[HSE] VRh (Cmmm, no. 65), +1.6% strain along the [001] axis, no transverse cell relaxation: density of states within about 0.2 eV of the Fermi energy = 0.215 states/eV per atom, mean carrier speed at the Fermi energy = 4.380 10⁵ m/s, E_strained − E_unstrained = 4.374 meV per atom, uniaxial stress σ (positive in tension) = 6.569 GPa
[rVV10] vanadium disulfide (R-3m, no. 166), biaxial ε∥ = +1.6%, (0001) plane: density of states within about 0.2 eV of the Fermi energy = 0.533 states/eV per atom, mean carrier speed at the Fermi energy = 2.995 10⁵ m/s, spin polarization near the Fermi level = 2.59 %, maximum site-projected spin moment = 0.621 Bohr magnetons, E_strained − E_unstrained = 2.016 meV per atom, average in-plane normal stress (+ tensile, − compressive) = 1.607 GPa
[r²SCAN] LaYFe2Ge2Si4 (Amm2, no. 38), at the lattice parameters of LaYRu2Ge2Si4: density of states within about 0.2 eV of the Fermi energy = 0.444 states/eV per atom
[r²SCAN] Y3Ag2Ga (P4/mmm, no. 123): density of states within about 0.2 eV of the Fermi energy = 0.558 states/eV per atom
[HSE] YSi2Ge2 (P-3m1, no. 164): density of states within about 0.2 eV of the Fermi energy = 0.408 states/eV per atom
[AM05] Li5Cd4 (P-3m1, no. 164), at the lattice parameters of Li5In4: density of states within about 0.2 eV of the Fermi energy = 0.381 states/eV per atom
[HSE] In3AlN3As (P3m1, no. 156): density of states within about 0.2 eV of the Fermi energy = 0.054 states/eV per atom
[LDA] CaPdAg4 (F-43m, no. 216), biaxial ε∥ = +1%, (111) plane: density of states within about 0.2 eV of the Fermi energy = 0.250 states/eV per atom, E_strained − E_unstrained = 0.833 meV per atom, average in-plane normal stress (+ tensile, − compressive) = 1.741 GPa
[HSE] ordered W0.75Mo0.25 (Pm-3n, no. 223) (remark: doubtful): density of states within about 0.2 eV of the Fermi energy = 0.232 states/eV per atom
[LDA] titanium(II) sulfide (P63/mmc, no. 194): density of states within about 0.2 eV of the Fermi energy = 0.555 states/eV per atom, mean carrier speed at the Fermi energy = 2.777 10⁵ m/s
[vdW-DF2] Zr3TiP2Se4 (Pm, no. 6) (remark: doubtful): density of states within about 0.2 eV of the Fermi energy = 0.479 states/eV per atom
[SCAN] PdCo3GeSi3 (R3, no. 146): density of states within about 0.2 eV of the Fermi energy = 0.425 states/eV per atom
[r²SCAN] SrMgZnGa2 (I-4m2, no. 119): density of states within about 0.2 eV of the Fermi energy = 0.372 states/eV per atom, intraband plasma frequency ωp (isotropic average) = 5.441 eV, ab-plane unscreened plasma frequency = 4.919 eV, Drude plasma energy ħω_p along the c axis = 6.358 eV, ρ0λ averaged over transport directions = 14.41 10⁻¹⁶ Ω m², basal-plane ρλ = 16.92 10⁻¹⁶ Ω m²
[GGA-PBEsol] Ti2AuNi3Al2 (P-4m2): density of states within about 0.2 eV of the Fermi energy = 0.789 states/eV per atom
[r²SCAN] La2Cu2In (Immm): density of states within about 0.2 eV of the Fermi energy = 0.753 states/eV per atom, modulus of rigidity (Hill average) = 17.78 GPa, E_Hill = 48.66 GPa, Poisson's ratio νH in the Hill approximation = 0.368, polycrystalline longitudinal sound velocity = 3.435 km/s, polycrystalline transverse sound velocity = 1.569 km/s
[WC] Ta7Pt (I4/mmm, no. 139), ε_[100] = -1%, uniaxial: density of states within about 0.2 eV of the Fermi energy = 0.707 states/eV per atom
[r²SCAN+SOC] Lu3N2 (R-3m, no. 166): density of states within about 0.2 eV of the Fermi energy = 0.531 states/eV per atom
[HSE] BaCu2Si (Pmmn, no. 59): density of states within about 0.2 eV of the Fermi energy = 0.216 states/eV per atom
[r²SCAN+SOC] cubic zirconium mononitride, biaxial ε∥ = +1.6%, (110) plane: density of states within about 0.2 eV of the Fermi energy = 0.327 states/eV per atom, mean carrier speed at the Fermi energy = 10.15 10⁵ m/s, intraband plasma frequency ωp (isotropic average) = 8.634 eV, ρ0λ averaged over transport directions = 7.016 10⁻¹⁶ Ω m²; vs expt.: ZrN (Fm-3m): plasma energy = 7.35 eV (film, 295 K, Drude-Lorentz fit to published optical spectra)
[r²SCAN+SOC] MgRh2Zn (Fm-3m), on the lattice of MgRh2Si: density of states within about 0.2 eV of the Fermi energy = 0.582 states/eV per atom, mean carrier speed at the Fermi energy = 5.982 10⁵ m/s
[GGA-PBEsol] YScSb2 (R-3m, no. 166): density of states within about 0.2 eV of the Fermi energy = 0.172 states/eV per atom, mean carrier speed at the Fermi energy = 7.159 10⁵ m/s, modulus of rigidity (Hill average) = 37.80 GPa, E_Hill = 95.88 GPa, elastic stiffness constant C11 = 116.9 GPa, elastic stiffness constant C12 = 36.73 GPa
[r²SCAN] TiNiGa (P-62m, no. 189), biaxial ε∥ = -0.5%, (10-10) plane: density of states within about 0.2 eV of the Fermi energy = 0.602 states/eV per atom, E_strained − E_unstrained = 0.518 meV per atom, average in-plane normal stress (+ tensile, − compressive) = -1.390 GPa
[LDA] T′-La2PdO4 (I4/mmm, no. 139): density of states within about 0.2 eV of the Fermi energy = 0.514 states/eV per atom
[r²SCAN] BePbSb2 (I-42d, no. 122), biaxial ε∥ = +2%, (100) plane: density of states within about 0.2 eV of the Fermi energy = 0.101 states/eV per atom, E_strained − E_unstrained = 5.192 meV per atom, average in-plane normal stress (+ tensile, − compressive) = 1.377 GPa
[HSE12s] Hf3CN2 (Immm, no. 71), at the lattice parameters of Ti3CN2: density of states within about 0.2 eV of the Fermi energy = 0.179 states/eV per atom
[HSE] HfAgCu (P4/nmm, no. 129): density of states within about 0.2 eV of the Fermi energy = 0.302 states/eV per atom, elastic stiffness constant C11 = 130.8 GPa, elastic stiffness constant C12 = 148.1 GPa, elastic stiffness constant C13 = 101.1 GPa, elastic stiffness constant C33 = 191.1 GPa, elastic stiffness constant C44 = 50.32 GPa
[r²SCAN] HfNbN2 (Pmmn, no. 59): density of states within about 0.2 eV of the Fermi energy = 0.309 states/eV per atom
[BLYP] ordered Zr0.5Ti0.5Zn2 (F-43m, no. 216): density of states within about 0.2 eV of the Fermi energy = 0.726 states/eV per atom, spin polarization near the Fermi level = -28.59 %, maximum site-projected spin moment = 1.197 Bohr magnetons
[r²SCAN] ScLaNi4 (F-43m): density of states within about 0.2 eV of the Fermi energy = 0.482 states/eV per atom, intraband plasma frequency ωp (isotropic average) = 2.570 eV, ρ0λ averaged over transport directions = 26.44 10⁻¹⁶ Ω m²
[mBEEF] PtAl4Ga (P4/mmm, no. 123): density of states within about 0.2 eV of the Fermi energy = 0.254 states/eV per atom
[optB86b-vdW] TaRh (P21/m): density of states within about 0.2 eV of the Fermi energy = 0.693 states/eV per atom, mean carrier speed at the Fermi energy = 4.512 10⁵ m/s
[MS-PBEl] Zr2TiN (P63/mmc, no. 194): density of states within about 0.2 eV of the Fermi energy = 0.816 states/eV per atom